{"formula": "Ga4PAs2Sb", "sg": "Amm2", "case": "-1% axial strain in the [010] direction", "xc": "GFN1-xTB (tight binding)", "cell volume per atom [Å³/atom]": 24.7}
{"formula": "BaSrZr2O6", "sg": "Pm", "xc": "MACE-MPA-0 (machine-learned potential)", "lowest zone-center optical phonon frequency (negative if imaginary) [cm⁻¹]": -90.82}
{"formula": "scandium aluminate", "sg": "R3c", "case": "at 6 GPa", "xc": "B3LYP", "calculated direct band gap [eV]": 7.089}
{"formula": "Ti3V2CN4", "sg": "R-3m", "case": "-1.2% axial strain in the [11-20] direction", "xc": "DFT (LDA)", "D(E) averaged from about 0.2 eV below to about 0.2 eV above EF [states/eV per atom]": 0.481, "strain energy [meV/atom]": 2.025, "uniaxial tensile stress (negative in compression) [GPa]": -6.061}
{"formula": "ScAg2", "sg": "P6/mmm", "case": "at 3 GPa", "xc": "DFT (r2SCAN)", "cell volume per atom [Å³/atom]": 18.5}
{"formula": "NbAsP", "sg": "Cm", "case": "-0.75% axial strain in the [010] direction", "xc": "DFT-PBEsol", "lattice parameter a [angstrom]": 9.107, "unit-cell parameter b [angstrom]": 3.282, "cell parameter along the c axis [angstrom]": 13.42, "ρ [g/cm³]": 6.635, "average nearest-neighbor distance ⟨dNN⟩ [angstrom]": 2.512, "distance from arsenic to the closest atom in its first coordination shell [angstrom]": 2.409}
{"formula": "Cs2TiWI6", "sg": "P-3m1", "xc": "DFT (r2SCAN)", "D(E) averaged from about 0.2 eV below to about 0.2 eV above EF [states/eV per atom]": 0.420}
{"formula": "MoW3Se6Te2", "case": "sheet, in-plane uniaxial ε = +2%, ⊥ shortest lattice translation", "xc": "DFT-PBE", "remark": "doubtful", "CBM depth below vacuum [eV]": 3.45}
{"formula": "L12 Fe3Pt", "case": "+2% biaxial (001) strain at constant perpendicular cell length", "xc": "DFT-PBE", "D(E) averaged from about 0.2 eV below to about 0.2 eV above EF [states/eV per atom]": 1.094, "mean Fermi velocity ⟨vF⟩ [10⁵ m/s]": 2.803, "DOS spin polarization near EF [%]": -72.67, "maximum local spin moment [μ_B]": 2.755, "average in-plane stress (tensile positive) [GPa]": 6.633, "experiment": "unstrained Fe3Pt (Pm-3m): ordered moment = 2.7 μB (for Fe)"}
{"formula": "InGaAl2P4", "sg": "Pm", "case": "+1.5% uniaxial strain along [010], other dimensions held", "xc": "DFT-PBEsol", "CBM effective mass [mₑ]": 0.27}
{"formula": "Sn2Ge2SSe3", "sg": "Pm", "case": "-2% biaxial strain in the (001) plane", "xc": "rev-vdW-DF2", "strain energy [meV/atom]": 5.930, "average in-plane stress (tensile positive) [GPa]": -1.906}
{"formula": "Ga2AlPAs2", "sg": "Pm", "case": "ε_biax = -1% in the (001) plane", "xc": "DFT-PBEsol", "hole effective mass (harmonic mean over directions) [mₑ]": 0.167, "strain energy [meV/atom]": 2.301, "average in-plane stress (tensile positive) [GPa]": -1.693}